Computed values

Calculations on AgMn in Pm-3m (fixed CdAg cell) with DFT-PBEsol yield an elastic stiffness coefficient c12 of 46.85 GPa, an elastic stiffness coefficient c44 of 46.43 GPa, a maximum atom-resolved spin moment of 4.063 μB and a Hill-averaged Poisson ratio of 0.303.

Calculations on Ni3Ru in R-3m with DFT-PBE yield an elastic stiffness coefficient c12 of 156.0 GPa, an elastic stiffness coefficient c13 of 122.4 GPa, an elastic stiffness coefficient c33 of 383.4 GPa, an elastic stiffness coefficient c44 of 94.20 GPa, a maximum atom-resolved spin moment of 0.563 μB and a Hill-averaged Poisson ratio of 0.293.

Calculations on C2CrTa in P4/mmm with DFT-PBEsol yield an elastic stiffness coefficient c12 of 208.8 GPa, an elastic stiffness coefficient c13 of 101.9 GPa, an elastic stiffness coefficient c33 of 629.3 GPa, an elastic stiffness coefficient c44 of 151.2 GPa and a maximum atom-resolved spin moment of 2.009 μB.

With DFT-PBE, we obtain for CrTiN2 in P4/mmm (on the lattice of CrZrN2) an elastic stiffness coefficient c12 of -4.12 GPa, an elastic stiffness coefficient c13 of 63.37 GPa, an elastic stiffness coefficient c33 of 241.8 GPa, an elastic stiffness coefficient c44 of 122.3 GPa, a maximum atom-resolved spin moment of 2.791 μB and a Hill-averaged Poisson ratio of 0.164.

Calculations on rutile germania with DFT-PBE (remark: doubtful) yield an elastic stiffness coefficient c12 of 139.5 GPa. In the lab, it shows a C12 of 188.2 GPa (rutile structure, 298 K).

Calculations on C15 HfZn2 in Fd-3m with DFT-PBEsol (remark: doubtful) yield an elastic stiffness coefficient c12 of 81.89 GPa, a Hill-averaged Poisson ratio of 0.277 and a speed of sound (longitudinal, polycrystalline) of 4.416 km/s.

With WC, we obtain for CaFeO2 in P4/mmm (on the lattice of CaCuO2) an elastic stiffness coefficient c12 of 90.06 GPa, an elastic stiffness coefficient c13 of 47.29 GPa, an elastic stiffness coefficient c33 of 167.4 GPa, an elastic stiffness coefficient c44 of 56.34 GPa, a maximum atom-resolved spin moment of 2.908 μB and a Hill-averaged Poisson ratio of 0.222.

With DFT-PBEsol, we obtain for Co2GaMn in Fm-3m (fixed MnCo2Sb cell) an elastic stiffness coefficient c12 of 70.39 GPa, an elastic stiffness coefficient c44 of 92.08 GPa, a maximum atom-resolved spin moment of 2.977 μB, a Hill-averaged Poisson ratio of 0.236, a speed of sound (longitudinal, polycrystalline) of 4.615 km/s and a speed of sound (shear waves, polycrystal) of 2.713 km/s. Measurements on unstrained Co2GaMn (L21, Fm-3m) find an ordered moment of 3 μB (for Mn).

Calculations on alpha-cobalt in P6_3/mmc with DFT-PBEsol yield an elastic stiffness coefficient c12 of 189.6 GPa, an elastic stiffness coefficient c13 of 130.1 GPa, an elastic stiffness coefficient c33 of 468.7 GPa, an elastic stiffness coefficient c44 of 112.0 GPa and a maximum atom-resolved spin moment of 1.639 μB. In experiments on it, the C12 is 165 GPa (hcp), the C13 is 103 GPa (hcp), the C33 is 358.1 GPa (hcp, single crystal, 298 K, adiabatic), the C44 is 78.3 GPa (hexagonal, single crystal, 293 K) and the ordered moment is 1.71 μB (powder, for Co).

Calculations on nickel (Ni) with DFT-PBE yield an elastic stiffness coefficient c12 of 165.6 GPa, an elastic stiffness coefficient c44 of 133.4 GPa, a maximum atom-resolved spin moment of 0.671 μB, a Hill-averaged Poisson ratio of 0.296, a speed of sound (longitudinal, polycrystalline) of 6.120 km/s and a speed of sound (shear waves, polycrystal) of 3.293 km/s. When it is measured, the C12 is 154.8 GPa (single crystal, 4 K, 10 MHz pulse-echo), the C44 is 124 GPa (single crystal, resonant frequency in saturating field), the ordered moment is 0.6 μB (for Ni, reduced to saturation at 0 K), the Poisson's ratio is 0.31 (293 K), the longitudinal speed of sound is 5.6 km/s (approximate) and the transverse speed of sound is 3 km/s (isotropic).

Calculations on CoPd3 in Pm-3m with BLYP yield an elastic stiffness coefficient c12 of 122.9 GPa, an elastic stiffness coefficient c44 of 67.66 GPa, a maximum atom-resolved spin moment of 2.115 μB, a Hill-averaged Poisson ratio of 0.352, a speed of sound (longitudinal, polycrystalline) of 4.426 km/s and a speed of sound (shear waves, polycrystal) of 2.113 km/s. Measurements on CoPd3 (phase not stated) find an ordered moment of 2 μB (for Co, neutron diffraction).

Calculations on Al2CoPt in P4/mmm with DFT-PBEsol yield an elastic stiffness coefficient c12 of 181.6 GPa, an elastic stiffness coefficient c13 of 167.3 GPa, an elastic stiffness coefficient c33 of 262.3 GPa, an elastic stiffness coefficient c44 of 114.6 GPa, a maximum atom-resolved spin moment of 0.726 μB and a direction-averaged ω_p of 5.888 eV.

Calculations on NbCo3 in Pm-3m (on the lattice of NbIr3) with DFT-PBEsol yield an elastic stiffness coefficient c12 of 50.19 GPa, an elastic stiffness coefficient c44 of 74.20 GPa and a maximum atom-resolved spin moment of 0.824 μB.

With DFT (LDA), we obtain for cubic perovskite BaCrO3 (remark: not the ground state) an elastic stiffness coefficient c12 of 141.4 GPa, an elastic stiffness coefficient c44 of 153.5 GPa, a Hill-averaged Poisson ratio of 0.254, a speed of sound (longitudinal, polycrystalline) of 6.891 km/s, a speed of sound (shear waves, polycrystal) of 3.958 km/s and a Θ_D (elastic) of 582.6 K.

Calculations on alpha-iron with DFT-PBEsol yield an elastic stiffness coefficient c12 of 175.9 GPa, an elastic stiffness coefficient c44 of 128.2 GPa, a maximum atom-resolved spin moment of 2.158 μB, a Hill-averaged Poisson ratio of 0.303, a speed of sound (longitudinal, polycrystalline) of 6.535 km/s and a speed of sound (shear waves, polycrystal) of 3.477 km/s. In the lab, it shows a C12 of 140 GPa (α, 298 K), a C44 of 116.4 GPa (bcc, single crystal, 298 K), an ordered moment of 2.2 μB (for Fe, neutron scattering), a Poisson's ratio of 0.279 (polycrystal), a longitudinal speed of sound of 5960 m/s, or 5.96 km/s (298 K, Armco iron) and a transverse speed of sound of 3224 m/s (293 K).

With DFT-PBE, we obtain for B1 chromium monocarbide an elastic stiffness coefficient c12 of 123.4 GPa, an elastic stiffness coefficient c44 of 81.23 GPa, a maximum atom-resolved spin moment of 1.466 μB, a Hill-averaged Poisson ratio of 0.300, a speed of sound (longitudinal, polycrystalline) of 7.966 km/s and a speed of sound (shear waves, polycrystal) of 4.260 km/s.

Calculations on Fe3N4 in Fd-3m with DFT-PBEsol yield an elastic stiffness coefficient c12 of 227.4 GPa, an elastic stiffness coefficient c44 of 102.0 GPa, a Hill-averaged Poisson ratio of 0.344, a speed of sound (longitudinal, polycrystalline) of 8.451 km/s, a speed of sound (shear waves, polycrystal) of 4.120 km/s and a Θ_D (elastic) of 671.0 K.

Calculations on FeLiPt2 in P4/mmm with DFT-PBEsol (remark: not the ground state) yield an elastic stiffness coefficient c12 of 139.4 GPa, an elastic stiffness coefficient c13 of 157.2 GPa, an elastic stiffness coefficient c33 of 185.1 GPa, an elastic stiffness coefficient c44 of 77.79 GPa, a maximum atom-resolved spin moment of 3.125 μB and a direction-averaged ω_p of 5.997 eV.

Calculations on B2 CoFe in Pm-3m with DFT (LDA) yield an elastic stiffness coefficient c12 of 199.7 GPa, an elastic stiffness coefficient c44 of 150.7 GPa, a maximum atom-resolved spin moment of 2.676 μB, a Hill-averaged Poisson ratio of 0.315, a speed of sound (longitudinal, polycrystalline) of 6.395 km/s and a speed of sound (shear waves, polycrystal) of 3.321 km/s. Experimentally, it has an ordered moment of 2.9 μB (for Fe, ordered alloy, neutron diffraction and magnetometer).

With DFT-PBE, we obtain for Al2CoRh in P4/mmm an elastic stiffness coefficient c12 of 129.7 GPa, an elastic stiffness coefficient c13 of 125.0 GPa, an elastic stiffness coefficient c33 of 317.8 GPa, an elastic stiffness coefficient c44 of 122.0 GPa, a maximum atom-resolved spin moment of 0.308 μB and a Hill-averaged Poisson ratio of 0.258.

With DFT (LDA), we obtain for VFe in Pm-3m (on the lattice of VRu) an elastic stiffness coefficient c12 of 84.65 GPa, an elastic stiffness coefficient c44 of 46.92 GPa and a maximum atom-resolved spin moment of 1.195 μB. Experiment gives unstrained VFe (Pm-3m) an ordered moment of 0.91 μB (for Fe, ordered alloy, average Fe moment).

Calculations on B2 FeRh in Pm-3m with DFT-PBE yield an elastic stiffness coefficient c12 of 165.1 GPa, an elastic stiffness coefficient c44 of 110.4 GPa, a maximum atom-resolved spin moment of 3.265 μB, a Hill-averaged Poisson ratio of 0.322, a speed of sound (longitudinal, polycrystalline) of 5.608 km/s and a speed of sound (shear waves, polycrystal) of 2.872 km/s. In experiments on it, the ordered moment is 3.2 μB (CsCl type, for Fe, ferromagnetic phase, neutron diffraction).

With DFT-PBE, we obtain for L10 NiFe in P4/mmm an elastic stiffness coefficient c12 of 57.34 GPa, an elastic stiffness coefficient c13 of 141.9 GPa, an elastic stiffness coefficient c33 of 290.5 GPa, an elastic stiffness coefficient c44 of 122.0 GPa, a maximum atom-resolved spin moment of 2.652 μB and a Hill-averaged Poisson ratio of 0.294. Experimentally, NiFe (alloy, Fm-3m) has an ordered moment of 2.6 μB (for Fe, neutron diffuse scattering).

Calculations on MoCo2Al in P4/mmm with DFT (r2SCAN) (remark: doubtful: it relaxed to a cell whose proportions differ from the given one's by over 8%) yield an elastic stiffness coefficient c12 of 81.57 GPa, an elastic stiffness coefficient c13 of 162.7 GPa, an elastic stiffness coefficient c33 of 304.3 GPa, an elastic stiffness coefficient c44 of 120.2 GPa, a maximum atom-resolved spin moment of 1.360 μB and a Hill-averaged Poisson ratio of 0.290.